First-principles data

We ran r²SCAN on a substitutional Pd impurity at the Co site in L21 Co2MnSi (site fraction 1/16) and found that its substitution energy is 0.26 eV.
When a (001)-oriented surface of Cu2Pt in I4_1/amd (thickness t = 16.7 Å) is calculated with optB88-vdW (remark: doubtful: it includes the strain energy of another functional's geometry), the surface energy is 2.01 J/m2.
We ran PBEsol on a substitutional I impurity at the Se site (site 3 of 3) in La6GeSe5 in C2/m (site fraction 1/15) and found that its substitution energy is 1.61 eV.
When a (10-10)-oriented surface of In3NiPd in P-3m1 (thickness t = 3.8 Å) is calculated with r²SCAN (remark: doubtful), the density of states within about 0.2 eV of the Fermi level is 0.749 states/eV per atom.
We ran HSE12 on VNb3S6 in P6_322 and found that its largest spin moment on one atom is 1.893 μB.
We ran vdW-DF-C09 on a neutral O vacancy defect (next to 2 Mn and 1 Ti) in MnTiO4 in P2_1/c (supercell of 36 atoms) and found that its calculated gap between filled and empty levels is 0.132 eV.
When a (110)-oriented surface of AlAu2Zr in Fm-3m (thickness t = 4.6 Å) is calculated with PBEsol, the calculated band gap is 0.00 eV.
We ran PBEsol on a (001)-oriented surface of Sn4CuAu2 in C2/m (thickness t = 5.9 Å) (remark: doubtful) and found that its work function is 4.26 eV.
When ZnHgS2 in I-42d is calculated with r²SCAN, the bulk modulus is 68 GPa.
We ran BEEF-vdW on a neutral interstitial H atom in Cu2SrGeS4 in P3_221 (supercell of 24 atoms) (remark: doubtful: the moment doesn't fit the electron count, so bands are partly filled on this k-mesh) and found that its calculated widest gap near the Fermi level is 1.436 eV and its calculated gap between filled and empty levels is 0.000 eV. In experiments on undoped Cu2SrGeS4 (trigonal), the band gap is 2.8 eV.
We ran PBEsol+D3(BJ) on a substitutional S impurity at the Te site in BeTe in F-43m (S doping level: 12.5%) and found that its calculated widest gap near the Fermi level is 2.259 eV and its calculated gap between filled and empty levels is 2.259 eV. Measurements on undoped BeTe (zinc blende, F-43m) find a band gap of 2.8 eV (300 K, indirect, optical reflection).
When RbSrSb in P4/nmm is calculated with PBEsol, the electron effective mass is 0.21 m_e.
When a freestanding sheet of ZrHfS3Se in C2/m (2 ML) is calculated with r2SCAN+rVV10, the calculated smallest direct gap is 1.163 eV.
When SnAg4 in I4/m is calculated with LDA, the density of states within about 0.2 eV of the Fermi level is 0.272 states/eV per atom.
We ran r²SCAN on a neutral Nb vacancy defect in AlNbC in P4/nmm (supercell of 48 atoms) and found that its mean outward shift of the defect site's first shell of neighbours is 0.024 Å and its largest shift of a host atom is 0.162 Å.
When HgAg2SiSeTe3 in Cm is calculated with HISS, the calculated band gap is 1.15 eV.
When a substitutional Gd impurity at the Nb site in 2H-NbS2 (site fraction 1/8) is calculated with HSE06+D3(BJ) (remark: doubtful: it includes the strain energy of another functional's geometry), the substitution energy is -0.33 eV.
When the (10-11) surface of hcp Ru in P63/mmc (6.1 Å film) is calculated with r2SCAN+D3(BJ)-ATM, the work function is 4.91 eV. In experiments on Ru (hcp, P63/mmc), the work function is 4.52 eV (photoelectric).
We ran r²SCAN on a neutral Ru vacancy defect in CuNi6Ru in P4/mmm (pure-element reservoirs, 32-atom supercell) (remark: doubtful: it includes the strain energy of another functional's geometry) and found that its formation energy is 1.03 eV.
When a substitutional As impurity at the S site (next to 3 Pt) in Pt2ZrS2Se4 in P3m1 (As doping level: 12.5%) is calculated with rVV10, the density of states within about 0.4 eV of the Fermi level is 0.205 states/eV per atom.
When a substitutional Na impurity at the Rb site in EuRbAsS3 in P2_1/c (site fraction 1/4) is calculated with PBEsol, the lattice constant a is 9.022 Å, the lattice constant b is 8.020 Å, the lattice constant c is 8.613 Å, the mean distance from the doped site to its 12 nearest neighbours is 3.481 Å and the change in volume per atom is -2.021 %.
When Pt14VTa in P4/mmm is calculated with r²SCAN, the lattice constant a is 5.542 Å and the lattice constant c is 7.932 Å.
When a neutral Co vacancy defect in CoPd2Cs2S4 in Fmmm (pure-element reservoirs, 36-atom supercell) is calculated with r2SCAN+rVV10 (remark: doubtful: it includes the strain energy of another functional's geometry), the formation energy is 1.84 eV.
When CuSeO4 in P-1 is calculated with r2SCAN-L, the largest spin moment on one atom is 0.647 μB. Experiment gives CuSeO4 (Pnma) an ordered moment of 0.9 μB (for Cu, give or take 0.1, at 7.2 K, by neutron diffraction, on a powder).